## trigonal cadmium copper oxide CdCu3O4 (P3m1, trigonal)
AM05 results
DOS within ~0.2 eV of E_F: 1.000 states/eV per atom

## rhombohedral ordered In0.5Ga0.5AlSe3 (R3, rhombohedral), +1% uniaxial strain along [11-20]
WC results
volume: 22.4 A^3/atom

## Nb3Co3SnGeSi2 (Pm)
DFT-r2SCAN results
minimum first-shell coordination distance d_min of Co: 2.202 angstrom
longest Co bond length in the first coordination shell: 2.605 angstrom

## trigonal scandium indium nitride Sc2InN3 (P-3m1, trigonal)
DFT-PBE results
electron band mass: 0.36 m₀

## AlSb (F-43m)
DFT-PBE results
remark: doubtful
one-third of the trace of the high-frequency dielectric tensor: 11.95
zero-frequency electronic refractive index (directional average): 3.457
lab value: electronic permittivity 9.88 (zincblende, 300 K), refractive index 3.2 (cubic, at 5000 nm)

## ordered In0.75Ga0.25Te0.5Se0.5, sheet
DFT-PBEsol results
remark: doubtful
ionization potential: 5.63 eV

## orthorhombic Li2ScTa intermetallic (Pmm2, orthorhombic), +1.5% uniaxial strain along [100]
DFT (LDA) results
volume: 17.9 A^3/atom

## Hf2Si2SeS (P4mm), +1% uniaxial strain along [001]
DFT-PBE results
lattice parameter a: 3.550 angstrom
lattice constant c: 8.438 angstrom
ρ: 8.184 g/cm^3
average nearest-neighbor distance: 2.640 angstrom
minimum first-shell coordination distance d_min of Se: 2.739 angstrom
longest Se bond length in the first coordination shell: 2.739 angstrom

## orthorhombic lead ruthenium tin oxide Pb2RuSnO6 (Pmm2, orthorhombic)
DFT-PBE results
total magnetic moment per atom: 0.18 Bohr magnetons per atom

## Mo3ReS8 (Pmm2), +1.6% biaxial strain in the (010) plane
r²SCAN+D3(BJ) results
longest Re bond length in the first coordination shell: 2.399 angstrom
(010) out-of-plane strain: -0.768 %

## rhombohedral KGeI3 (R3m, rhombohedral), on the lattice of TlGeI3
mBJ results
electron band mass: 0.35 m₀

## monoclinic ordered Mg0.25Cd0.5Zn0.25O (Cm, monoclinic)
PET-OMAD-S (machine-learned potential) results
volume: 13.9 A^3/atom

## Cu6SeS5 (Cm), -1.6% biaxial strain in the (010) plane
DFT-r2SCAN results
calculated bandgap: 0.00 eV

## MgLa2O4 (I4/mmm)
PET-OMat-S+D3(BJ) (machine-learned potential) results
volume: 13.5 A^3/atom

## CuPt-type In0.5Ga0.5As, +2% biaxial strain in the (0001) plane, other dimensions held
DFT-PBEsol results
remark: without LO-TO splitting
highest Γ-point phonon frequency: 233 cm-1

## tetragonal MnCoPd3Ni3 intermetallic (P-4m2, tetragonal)
DFT-PBE results
ρ: 9.669 g/cm^3
average nearest-neighbor distance: 2.574 angstrom
lattice parameter a: 3.728 angstrom
lattice constant c: 7.526 angstrom
average distance from the Pd site to its 12 nearest neighbors: 2.666 angstrom

## BaInP (I41md), at 3 GPa
DFT-PBEsol results
ΔV/V_0: -6.378 %

## cubic bismuth telluride BiTe (Fm-3m, cubic), +1.5% biaxial strain in the (110) plane, other dimensions held
GFN1-xTB (tight binding) results
remark: without LO-TO splitting
highest Γ-point phonon frequency: 152 cm-1
lab value: BiTe (P-3m1): highest zone-centre phonon 128 cm⁻¹ (film, Raman at room temperature)

## rhombohedral scandium manganese iron oxide Sc2MnFeO6 (R3, rhombohedral)
PET-OMat-S (machine-learned potential) results
remark: not the ground state; without LO-TO splitting
highest Γ-point phonon frequency: 604 cm-1

## hexagonal strontium rhenium hydride Sr3ReH7 (P63/mmc, hexagonal)
HSE06@PBE results
calculated lowest direct bandgap: 1.848 eV

## SnWO5 (Pmma)
rev-vdW-DF2 results
DOS within ~0.4 eV of E_F: 0.166 states/eV per atom

## tetragonal strontium magnesium oxide Sr3MgO4 (P4/mmm, tetragonal)
rigid-ion Morse (force field) results
G_H: 45.71 GPa
Young's modulus (Voigt–Reuss–Hill average): 115.8 GPa
C11: 134.9 GPa
C12: 70.94 GPa
C13: 35.87 GPa
C33: 190.6 GPa

## Ga2NP (P3m1)
DFT-PBE results
E_f: -0.18 eV atom⁻¹

## rhombohedral Zn6SSe5 (R3, rhombohedral)
BLYP results
calculated bandgap: 1.43 eV

## orthorhombic Hg7S6Se (Imm2, orthorhombic)
Stillinger-Weber (force field) results
incompressibility: 66 GPa

## monoclinic ordered Sc0.5In0.25Al0.25N (P2/m, monoclinic), +1.5% uniaxial strain along [001]
DFT-PBE results
ΔE vs. the undeformed cell: 2.493 meV per atom
axial stress under uniaxial loading (tensile positive): 4.831 GPa

## tetragonal ordered Ba0.5Ca0.5HfO3 (P4/mmm, tetragonal)
MACE-MPA-0 (machine-learned potential) results
volume: 14.3 A^3/atom

## trigonal Co3Ni4Cu intermetallic (P3m1, trigonal)
MACE-MPA-0 (machine-learned potential) results
incompressibility: 191 GPa

## trigonal HfZrSn3S5Se5 (P3m1, trigonal)
DFT-HSE06 results
calculated bandgap: 1.11 eV

## rhombohedral hafnium tantalum silicide HfTaSi2 (R-3m, rhombohedral), +1% uniaxial strain along [11-20]
PET-OMat-S (machine-learned potential) results
volume: 18.1 A^3/atom

## Sb2SeTe2, sheet, +1% uniaxial strain along a shortest lattice vector
DFT-PBE results
remark: doubtful
directionally averaged hole effective mass (harmonic mean): 0.235 m₀

## clinoenstatite-type MgGeO3
LAK results
calculated bandgap: 3.59 eV
lab value: MgGeO3 (Pbca): optical gap 5.68 eV (polycrystal, 295 K, diffuse reflectance)